Simulation summary

H2 Sr1 (space group Fm-3m, #225) was studied in DFT-r2SCAN, where its m$_{e}$* equals 0.51 mₑ.
Within WC, Al1 In3 N4 (space group R-3m, #166) is found to have a m$_{e}$* of 0.12 mₑ.
Within GLLB-SC, K3 Sb1 (space group P6$_{3}$/mmc, #194) is found to have a m$_{e}$* of 0.25 mₑ.
Within DFT-r2SCAN, cubic perovskite CsCdF3 (space group Pm-3m) (+1% biaxial strain in the (001) plane) is found to have a m$_{e}$* of 0.42 mₑ.
wurtzite CuCl (space group P63mc) was studied in PW91, where its m$_{e}$* equals 0.23 mₑ. In experiments on CuCl (F-43m), the electron mass is 0.41 m_e.
Within DFT (LDA), K4CdSb2 (space group R-3m) is found to have a m$_{e}$* of 0.22 mₑ.
CaMg2As2 (space group P-3m1) (on the lattice of CaMg2Sb2) was studied in PBEsol+D3(BJ), where its m$_{e}$* equals 0.09 mₑ.
Within DFT-PBEsol, zinc-blende InP (-1% (111) biaxial strain) is found to have a m$_{e}$* of 0.05 mₑ. In the lab, unstrained InP (zincblende, F-43m) shows an electron mass of 0.08 m_e (298 K).
matlockite-type BaFBr (space group P4/nmm, #129) was studied in DFT-PBE, where its m$_{e}$* equals 0.55 mₑ.
Within AM05, CuAu-ordered InGaP$_{2}$ (space group P-4m2, #115) ((001) biaxial strain, ε$_{∥}$ = +2%, ε$_{⊥}$ = 0) is found to have a m$_{e}$* of 0.07 mₑ. As measured, InGaP2 (alloy, F-43m) has an electron mass of 0.092 m_e (film, optically detected cyclotron resonance).
Within DFT-PBE, niningerite (MgS) ((001) biaxial strain, ε$_{∥}$ = +2%, ε$_{⊥}$ = 0) is found to have a m$_{e}$* of 0.35 mₑ.
Bi1 Li6 Sb1 (space group P4/mmm, #123) (superlattice period 1 + 1) was studied in DFT-r2SCAN, where its m$_{e}$* equals 0.34 mₑ.